Calculations on the (010) face of AgAu (Pmmn) (10.1 Å thick film) with DFT-PBEsol yield a vacuum work function of 4.67 eV. With DFT-PBEsol, we obtain for a (11-20) thin film of LuMg (thickness: approx. 10 Å) a vacuum work function of 3.31 eV. Calculations on the (010) face of MoP2 (Cmc21) (5.6 Å thick film) with revPBE yield a vacuum work function of 4.82 eV. With DFT-PBEsol, we obtain for the (111) face of Cu3Au-type Ir3Zr (4.6 Å thick film) a vacuum work function of 4.68 eV. With DFT (r2SCAN), we obtain for the (110) face of rock-salt SeSn (10.5 Å thick film) a vacuum work function of 4.11 eV. Experimentally, SeSn (Pnma) has a work function of 3.9 eV. With r²SCAN+rVV10, we obtain for the (010) face of ordered Hf0.5Zr0.5H2 (C2/m) (5.3 Å thick film) a vacuum work function of 2.75 eV. With DFT (LDA), we obtain for a (110) film of NiAl (about 14 Å thick, with Fe for the outermost Al) a vacuum work function of 4.72 eV. Calculations on the (110) face of MgNi (Pm-3m) (8.5 Å thick film) with DFT-PBE yield a vacuum work function of 3.82 eV. Calculations on a 2D slab of CuO2Sn (P4mm) (number of layers: 1) with PBE+D3 yield a vacuum work function of 4.84 eV. Calculations on the (100) face of GaSbTi (Fdd2) (6.6 Å thick film) with DFT-PBEsol yield a vacuum work function of 4.16 eV. Calculations on the (010) face of AgBiS (Pnma) (8.8 Å thick film) with DFT-PBE yield a vacuum work function of 4.46 eV. Calculations on the (11-20) face of ordered Ta0.5Nb0.5C (R-3m) (7.9 Å thick film) with DFT-PBEsol yield a vacuum work function of 3.99 eV. With DFT (r2SCAN), we obtain for the (100) face of ordered W0.6Mo0.4 (C2/m) (6.4 Å thick film) a vacuum work function of 4.39 eV. Calculations on the (001) face of CoGeNiSi (P21) (13.6 Å thick film) with DFT-PBE yield a vacuum work function of 4.35 eV. Calculations on the (110) surface of Rh (Fm-3m) (6.7 Å film) with DFT-PBEsol yield a vacuum work function of 4.65 eV. Experiment gives it a work function of 4.86 eV (single crystal, (110) face, recommended value from a review of measurements). Calculations on the (010) surface of TiSi (Cmmm) (8.3 Å film) with WC yield a vacuum work function of 3.60 eV.